DFT results

half-Heusler NiScSb (space group No. 216) was studied in HSE06, where its calculated Eg equals 0.4 eV. When it is measured, the band gap is 0.38 eV (Arrhenius fit of resistivity).

Within r²SCAN, Pt4PdV5 (space group No. 123) is found to have a calculated Eg of 0.0 eV.

PbRb2TeS (space group No. 11) was studied in HSE06, where its calculated Eg equals 1.7 eV.

BaCs6Br8 (space group No. 148) was studied in HSE06, where its calculated Eg equals 5.4 eV.

Ru2Sr2Ge2C (space group No. 12) was studied in r²SCAN, where its calculated Eg equals 0.0 eV.

Within r²SCAN, RhMo4Nb5 (space group No. 123) is found to have a calculated Eg of 0.0 eV.

Within r²SCAN, BiPd9Ni2 (space group No. 123) is found to have a calculated Eg of 0.0 eV.

Within r²SCAN, Sc5ZrAl4 (space group P4/mmm) is found to have a calculated Eg of 0.0 eV.

C12H16O2 (space group No. 14) was studied in HSE06, where its calculated Eg equals 5.1 eV.

Within r²SCAN, Li2IrF6 (space group P42/mnm) is found to have a calculated Eg of 0.4 eV.

K3Y2PuS6 (space group C2/m) was studied in HSE06, where its calculated Eg equals 2.5 eV.

Sc2Sr3O5Br2 (space group No. 139) was studied in HSE06, where its calculated Eg equals 5.8 eV.

Within HSE06, Co2B2O5 (space group No. 2) is found to have a calculated Eg of 4.5 eV.

Rb2NaUCl6 (space group P21/c) was studied in r2SCAN+U, where its calculated Eg equals 2.6 eV.

Cs3Ag2HgF9 (space group P-3m1) was studied in HSE06, where its calculated Eg equals 0.1 eV.

Within HSE06, WTaCa2O6 (space group No. 11) is found to have a calculated Eg of 1.6 eV.